Simulation summary

crystal; symmetry; system; measured; theory; result
Rb3YF6; Fm-3m; -; -; r2SCAN+rVV10; ΔHf -3.53 eV/atom
Rb4Be3P3Br; P-6m2; -; -; r2SCAN+rVV10; ΔHf -0.55 eV/atom
YAlSi; P-6m2; -; YAlSi (Cmcm): volume 19.57 Å³/atom (diffraction); DFT-r2SCAN; cell volume per atom 20.1 Å³/atom
Rb2Te2; Pbam; gap: HSE06, wavelength: 500, thickness: 500; -; r2SCAN+rVV10 with independent particles and HSE06's gap; independent-particle electronic dielectric constant 5.66
NaMg2Se2Cl; Cmc21; -; -; DFT-r2SCAN; "density 2.76 g/cm³; energy relative to competing phases 46 meV/atom; atomization energy per atom 3.44 eV/atom"
Heusler LiAg2In; -; -; -; r2SCAN, from the optical spectrum; ωp,intra 8.33 eV
RbAgBi3; I4mm; -; -; r2SCAN with spin-orbit coupling; average spin splitting at the Fermi level (r2SCAN) 267 meV
SnSO4; P21/m; -; SnSO4 (Pnma): density 4.185 g/cm³ (calculated from X-ray cell); r2SCAN+rVV10; "density 4.09 g/cm³; energy relative to competing phases 65 meV/atom; atomization energy per atom 4.49 eV/atom"